Calculated properties

Ac1 As2 Ni2 (P2$_{1}$/m) was studied in r2SCAN, where its magnetic moment per atom equals 0.00 μ_B/atom.

Within r2SCAN, Si2 Ti3 (P6$_{3}$/mmc) (species: N2) is found to have an exothermicity of the N$_{2}$ uptake reaction of 6.89 eV per molecule and a gravimetric N$_{2}$ uptake in the first step of 2.8 %.

ordered Mg$_{0.5}$Cd$_{0.5}$As$_{2}$ (F222) was studied in r2SCAN, where its atomic volume equals 24.8 Å^3/atom.

Pd1 Te4 Zr2 (C2/m) was studied in r2SCAN, where its shear modulus of elasticity equals 28 GPa and its Young's modulus (Y) equals 72 GPa.

A (001) slab of Ni3 Rh2 (Immm) was studied in r2SCAN, where its work function equals 4.61 eV.

Within r2SCAN, O6 Sn2 Zr1 (P-31m) is found to have an atomic volume of 12.2 Å^3/atom.

Within r2SCAN, ordered Mg$_{0.5}$Zn$_{0.5}$AlAsTe (P-42$_{1}$m) is found to have a crystallographic density D$_{x}$ of 4.27 g/cm^3, a decomposition energy ΔE$_{d}$ (compound minus competing phases) of 81 meV per atom and a cohesive energy per atom of 3.22 eV atom⁻¹.

Within r2SCAN, He at an interstitial site (He$_\text{i}$) in La1 O5 Ti1 Y1 (P2$_{1}$/m) is found to have a binding energy of a single interstitial He atom of -0.55 eV, an excess volume of the cell with one added He atom over the pristine cell of 4.7 Å³ and a Δμ$_{tot}$ of the cell upon incorporation of a single He atom of 0.00 μ_B.

Ba1 La2 O4 (Pnma) was studied in r2SCAN+rVV10, where its atomic volume equals 17.6 Å^3/atom.

Cu9 Pb2 Sn8 (P-3m1) was studied in r2SCAN, where its shear modulus of elasticity equals 28 GPa and its Young's modulus (Y) equals 75 GPa.

Within r2SCAN+rVV10, a (010) slab of Al2 Li1 Sb1 Te2 (Cmc2$_{1}$) is found to have a specific surface energy of 0.25 J/m2.

Within r2SCAN, the (110) surface of BaPbTi2O6 (I4mm) is found to have a specific surface energy of 0.94 J/m2.

Within r2SCAN+rVV10, As1 Cu2 K1 Se4 (I-42m) is found to have a mean surface energy of the equilibrium morphology of 0.22 J/m2, a Wulff area ratio A$_{hkl}$/A$_{total}$ for the dominant form of 51 %, an ECS flatness of 1, an elongation of the equilibrium crystal shape of 1.44, a Wadell sphericity of the Wulff polyhedron of 0.86 and a formation energy E$_{f}$ of 5 nm NPs of -0.321 eV atom⁻¹.

Fe1 N2 Ti1 (R-3m) was studied in r2SCAN, where its theoretical bandgap energy equals 0.00 eV.

Cu$_{18}$In$_{9}$Ga$_{8}$CmO$_{36}$ (P-3m1) was studied in r2SCAN, where its shear modulus of elasticity equals 45 GPa and its Young's modulus (Y) equals 122 GPa.

Within r2SCAN, a (0001) slab of Ir3 O14 Pb4 Pt1 (R-3m) is found to have a specific surface energy of 1.22 J/m2.

Within r2SCAN, Au2 Nb1 Ta2 (I4/mmm) is found to have a shear modulus of elasticity of 71 GPa and a Young's modulus (Y) of 190 GPa.

Within r2SCAN, In3 Pt12 Ti1 (P4/mmm) is found to have a bulk modulus K of 227 GPa.

Ag4 Mg5 Na6 O20 Si5 (Pc) was studied in a hybrid's calculation of manganese's light (HSE06 ΔSCF on r2SCAN+U's structure, scaled to measurement), where its luminescence energy of divalent manganese equals 2.28 eV.

Na4 O4 Si1 (P-42$_{1}$c) was studied in HSE06, where its theoretical bandgap energy equals 5.10 eV.

Within r2SCAN, Al2O3 (Pna21) is found to have an atomic volume of 9.0 Å^3/atom. In the lab, it shows a volume of 8.97 Å³/atom (diffraction).

Fe1 Ga1 (P6/mmm) was studied in r2SCAN, where its atomic volume equals 14.9 Å^3/atom. When Fe1 Ga1 (R-3m) is measured, the volume is 13.33 Å³/atom (diffraction).

A (103) slab of B1 Re1 Si1 (I4mm) was studied in r2SCAN, where its specific surface energy equals 2.73 J/m2.

A (100) slab of Au1 Ir1 Zr1 (Cmcm) was studied in r2SCAN, where its work function equals 4.38 eV.

Within r2SCAN, Ag2 O4 U1 (Cmce) is found to have a theoretical bandgap energy of 1.61 eV.

Within r2SCAN+rVV10, a (011) slab of Br18 Cs6 Ga1 Pb5 (P-1) is found to have a specific surface energy of 0.20 J/m2.

Within r2SCAN, a (010) slab of Li1 N5 Ta3 Ti1 (Cmcm) is found to have a specific surface energy of 2.34 J/m2.

In2 O6 Ti1 Zn1 (R3) was studied in r2SCAN, where its atomic volume equals 11.5 Å^3/atom.

Ge2 Mo1 N4 (P-6m2) was studied in r2SCAN, where its atomic volume equals 11.6 Å^3/atom.

Be2 N2 Zn1 (P-3m1) was studied in r2SCAN, where its bulk modulus K equals 212 GPa.

KC$_{2}$PO$_{4}$N$_{4}$H$_{6}$ (Fdd2) was studied in a fit to the RPA's screening (on r2SCAN's bands), where its screening wave vector equals 1.37 Å⁻¹.

Ce1 O4 Th1 (R-3m) was studied in r2SCAN+rVV10, where its ΔE$_{f}$ equals -4.00 eV atom⁻¹.